{"formula": "orthorhombic ScNi3", "sg": "Pmmn", "xc": "r²SCAN", "calculated Eg [eV]": 0.00}
{"formula": "vacancy-ordered double perovskite cesium hexachlorostannate(IV)", "xc": "HSE", "calculated Eg [eV]": 3.94, "observed": "optical gap = 4.89 eV (powder, diffuse reflectance)"}